Computed values

Formula & Symmetry & Case & Functional & Remark & Result & lab value \\
\hline
MgZr$_{2}$In$_{3}$ & #65 & - & r2SCAN & - & volume 22 Å³ per atom & - \\
BiSbTe$_{2}$ & #156 & - & r2SCAN+rVV10 & - & net magnetic moment 0.0 μB per atom & - \\
RbUO$_{3}$Br & #11 & - & DD-RSH-CAM with spin-orbit coupling & - & calculated band gap 5.3 eV & - \\
Sc$_{2}$Rh$_{3}$Au$_{3}$ & #47 & - & r2SCAN & - & surface energy of the lowest termination of the easiest face 1.12 J/m²; work function of the lowest termination of the easiest face 4.50 eV & - \\
Ti$_{2}$Si & #140 & - & r2SCAN & - & volume 15 Å³ per atom & - \\
Sr7MgAl12O24Se2 & R3m & (0001) surface & r2SCAN & may be polar & surface energy 1.4 J/m² & - \\
zeta′-Au$_{5}$Sn & - & - & PBEsol & - & density 17.08 g/cm³; energy above competing phases 9 meV/atom; states at Fermi level 0.29 per eV per atom & density 16300 kg/m³, or 16.3 g/cm³ (ζ') \\
SmMn$_{2}$O$_{5}$ & #55 & - & r2SCAN+U & 4f levels left out & calculated least direct gap 1.83 eV & - \\
Mg4ZnSe5 & P21 & - & r2SCAN+rVV10 & - & density 3.66 g/cm³; energy above competing phases 24 meV/atom; cohesive energy 3.57 eV/atom & - \\
TeSeO$_{4}$(110) surface & #46 & - & r2SCAN & - & ionization potential 7.2 eV & - \\
Mg$_{3}$IrO$_{6}$ & #146 & neutral vacancy on the oxygen sublattice, at the O-rich extreme & r2SCAN & - & formation energy 3.4 eV & - \\
monoclinic molybdenum dioxide & #14 & spin polarisation off & r2SCAN0 & - & calculated band gap 0.6 eV & - \\
Zr$_{2}$AlSi$_{2}$ & #71 & - & r2SCAN & - & bulk modulus 140 GPa & - \\
NaSrFeF$_{6}$ & #19 & - & PBEsol & - & formation energy -2.9 eV per atom & - \\
orthorhombic samarium manganite & - & - & r2SCAN & - & volume 12 Å³ per atom & volume 11.78 Å³/atom (diffraction) \\
zinc-blende LiF & F-43m & - & EOM-CCSD & - & mean energy of the F centre's absorption band by EOM-CCSD 4.72 eV; photon energy of the lowest part of the F centre's band by EOM-CCSD 4.72 eV; splitting of the F centre's band by EOM-CCSD 0.00 eV & - \\